{"compound": "Al4As3Sb", "space_group": "Pmm2, no. 25", "system": "Te_Sb, substitution level 1/4", "method": "PBE", "calculated widest gap near the Fermi level [eV]": 1.053, "calculated gap between filled and empty levels [eV]": 0.000}
{"compound": "Al3PAs2", "space_group": "I-4m2, no. 119", "system": "Al_i (q = 0), calculated in a cell of 30 atoms", "method": "MS2", "calculated widest gap near the Fermi level [eV]": 1.505, "calculated gap between filled and empty levels [eV]": 0.000}
{"compound": "MgZn4O5", "space_group": "R3m, no. 160", "system": "N_O (site 4 of 5), N doping level: 6.67%", "method": "PBEsol", "calculated widest gap near the Fermi level [eV]": 0.825, "calculated gap between filled and empty levels [eV]": 0.000, "experimental value": "Mg0.2Zn0.8O (wurtzite, P63mc): band gap = 3.58 eV (film, 300 K, UV-Vis transmittance and reflectance)"}
{"compound": "PbSiCTe", "system": "Te_Pb (q = 0) in a sheet, calculated in a cell of 36 atoms", "method": "HSE06", "calculated widest gap near the Fermi level [eV]": 1.240, "calculated gap between filled and empty levels [eV]": 0.149}
{"compound": "MnGa2S4", "space_group": "I-4, no. 82", "method": "PBEsol", "calculated widest gap near the Fermi level [eV]": 0.870, "calculated gap between filled and empty levels [eV]": 0.870, "experimental value": "band gap = 3.75 eV (single crystal, along c, spectroscopic ellipsometry)"}
{"compound": "LiAgP2S6", "space_group": "C2", "system": "As substituting for S (site 4 of 4), 8.33% As", "method": "PBE+D3", "calculated widest gap near the Fermi level [eV]": 0.586, "calculated gap between filled and empty levels [eV]": 0.000}
{"compound": "MgCdZn3Se5", "space_group": "Imm2, no. 44", "method": "HSE06@PBE", "calculated widest gap near the Fermi level [eV]": 2.160, "calculated gap between filled and empty levels [eV]": 2.160}
{"compound": "Cd4ZnS3Se2", "space_group": "Cm, no. 8", "system": "P_S (site 1 of 3), substitution level 1/9", "method": "HSE06", "calculated widest gap near the Fermi level [eV]": 1.445, "calculated gap between filled and empty levels [eV]": 0.000}
{"compound": "demicheleite-(I) (BiSI)", "system": "Se_I, substitution level 1/8", "method": "HSE06@PBE", "calculated widest gap near the Fermi level [eV]": 1.326, "calculated gap between filled and empty levels [eV]": 0.905, "net spin moment of the cell [μB]": 1, "largest spin moment on one atom [μB]": 0.308, "experimental value": "undoped BiSI (Pnma): optical gap = 1.58 eV (light polarised E perpendicular to c)"}
{"compound": "calcite-type InBO3", "system": "V_O (q = 0), calculated in a cell of 40 atoms", "method": "HSE06@PBE", "calculated widest gap near the Fermi level [eV]": 3.029, "calculated gap between filled and empty levels [eV]": 3.029, "experimental value": "undoped InBO3 (calcite type, R-3c): band gap = 5.3 eV (powder)"}
{"compound": "BaSr2Ti3O9", "space_group": "P-3m1", "system": "Sb substituting for Ti (site 1 of 2), 1 in 9", "method": "LDA", "calculated widest gap near the Fermi level [eV]": 2.025, "calculated gap between filled and empty levels [eV]": 0.000}
{"compound": "HfZrO4", "space_group": "I4_1/a, no. 88", "method": "HSE06@PBE", "calculated widest gap near the Fermi level [eV]": 6.308, "calculated gap between filled and empty levels [eV]": 6.308}
{"compound": "GaAl2B2N5", "space_group": "R3m", "method": "HSE06", "calculated widest gap near the Fermi level [eV]": 3.973, "calculated gap between filled and empty levels [eV]": 3.973}
{"compound": "CdZnSe2", "space_group": "P-4m2, no. 115", "system": "V_Se (q = 0), +3% biaxial strain in the (001) plane, 32-atom supercell", "method": "HSE06@PBE", "calculated widest gap near the Fermi level [eV]": 1.824, "calculated gap between filled and empty levels [eV]": 1.824, "experimental value": "undoped CdZnSe2 (alloy, F-43m): band gap = 2.1 eV (experimental value quoted from Adachi's 2009 compilation)"}
{"compound": "HfTiO4", "space_group": "Pmn2_1, no. 31", "system": "V_Hf (q = 0), calculated in a cell of 24 atoms", "method": "PBE", "calculated widest gap near the Fermi level [eV]": 2.431, "calculated gap between filled and empty levels [eV]": 0.278, "experimental value": "HfTiO4 (orthorhombic, Pbcn): optical gap = 3.42 eV (film, as deposited, indirect allowed transition, XPS Hf:Ti 0.48:0.52, optical absorption)"}
{"compound": "rhombohedral CrCl3", "system": "V_Cl (q = 0), calculated in a cell of 32 atoms", "method": "r2SCAN+rVV10", "calculated widest gap near the Fermi level [eV]": 0.855, "calculated gap between filled and empty levels [eV]": 0.582, "experimental value": "undoped CrCl3 (R-3): optical gap = 1.76 eV (single crystal, low-temperature absorbance)"}
{"compound": "Al4PAs2Sb", "space_group": "R3m, no. 160", "method": "HSE06", "calculated widest gap near the Fermi level [eV]": 1.112, "calculated gap between filled and empty levels [eV]": 1.112}
{"compound": "Ga2TeSe", "space_group": "P6_3mc, no. 186", "method": "HSE06@PBE", "calculated widest gap near the Fermi level [eV]": 1.080, "calculated gap between filled and empty levels [eV]": 1.080, "experimental value": "GaTe0.5Se0.5 (alloy, monoclinic, C2/m): band gap = 1.8 eV (nanostructure, photoluminescence)"}
{"compound": "Hg2TeSe", "space_group": "P-4m2, no. 115", "method": "HSEsol", "calculated widest gap near the Fermi level [eV]": 0.211, "calculated gap between filled and empty levels [eV]": 0.211}
{"compound": "Y4Sc4Si4O19F", "space_group": "P1, no. 1", "method": "r2SCAN", "calculated widest gap near the Fermi level [eV]": 4.945, "calculated gap between filled and empty levels [eV]": 0.241}
{"compound": "Au2ClBr", "space_group": "I4_1md, no. 109", "system": "Cl_Br (q = 0), -2.4% biaxial strain in the (001) plane, 32-atom supercell", "method": "HSE06@PBE", "calculated widest gap near the Fermi level [eV]": 2.886, "calculated gap between filled and empty levels [eV]": 2.886}
{"compound": "RbCOF3", "space_group": "P2_1/c, no. 14", "method": "PBEsol", "calculated widest gap near the Fermi level [eV]": 6.340, "calculated gap between filled and empty levels [eV]": 6.340}
{"compound": "spinel Hf3N4", "system": "V_N (q = 0), calculated in a cell of 28 atoms", "method": "PBE", "calculated widest gap near the Fermi level [eV]": 0.506, "calculated gap between filled and empty levels [eV]": 0.000, "experimental value": "undoped Hf3N4 (cubic Th3P4 type, I-43d): band gap = 1.8 eV (nearly direct; spectroscopy combined with theory, soft X-ray spectroscopy)"}
{"compound": "PbSnTe2", "space_group": "P-1", "system": "neutral Sn-on-Pb antisite, 32-atom cell", "method": "HSE06", "calculated widest gap near the Fermi level [eV]": 0.760, "calculated gap between filled and empty levels [eV]": 0.760}
{"compound": "BaSrTi2O6", "space_group": "Amm2, no. 38", "method": "HSE06", "calculated widest gap near the Fermi level [eV]": 3.325, "calculated gap between filled and empty levels [eV]": 3.325, "experimental value": "Ba0.5Sr0.5TiO3 (alloy, Pm-3m): optical gap = 3.05 eV (film, spin-coated at 5500 rpm on Si, annealed at 850 C, Tauc plot from reflectance)"}
{"compound": "Al5PAs4", "space_group": "R3m, no. 160", "system": "V_As (q = 0) (site 1 of 4), calculated in a cell of 40 atoms", "method": "LAK", "remark": "doubtful", "calculated widest gap near the Fermi level [eV]": 0.306}
{"compound": "CaMg4O5", "space_group": "R-3m", "system": "neutral Ca-on-Mg antisite (site 2 of 2), 40-atom cell", "method": "PBE+D3", "calculated widest gap near the Fermi level [eV]": 4.354, "calculated gap between filled and empty levels [eV]": 4.354}
{"compound": "Mo2S3Se", "space_group": "P3m1", "system": "neutral S vacancy (site 2 of 3), 24-atom cell", "method": "r2SCAN0", "calculated widest gap near the Fermi level [eV]": 1.296, "calculated gap between filled and empty levels [eV]": 1.296, "experimental value": "Mo2S3Se (alloy, P63/mmc): optical gap = 1.79 eV (1 layer, photoluminescence)"}
{"compound": "CdHgI4", "space_group": "P-4m2", "system": "S substituting for I (next to 2 Cd), 1 in 16", "method": "PBE+D4", "remark": "doubtful: the moment doesn't fit the electron count, so bands are partly filled on this k-mesh", "calculated widest gap near the Fermi level [eV]": 1.212, "calculated gap between filled and empty levels [eV]": 0.000}
{"compound": "Ga4Al3Sb7", "space_group": "Cm, no. 8", "system": "Mg_Ga (site 3 of 4), substitution level 1/12", "method": "r2SCAN+D3(BJ)-ATM", "calculated widest gap near the Fermi level [eV]": 0.532, "calculated gap between filled and empty levels [eV]": 0.000}
{"compound": "Mg2CdZnS2O2", "space_group": "Pm, no. 6", "method": "r2SCAN", "calculated widest gap near the Fermi level [eV]": 1.873, "calculated gap between filled and empty levels [eV]": 1.873}
{"compound": "β-NaFeO2-type MgSiN2", "system": "Al_Si, Al doping level: 25%", "method": "PBE+D3", "calculated widest gap near the Fermi level [eV]": 3.765, "calculated gap between filled and empty levels [eV]": 0.000, "experimental value": "undoped MgSiN2 (Pna21): band gap = 5.6 eV (X-ray emission and absorption)"}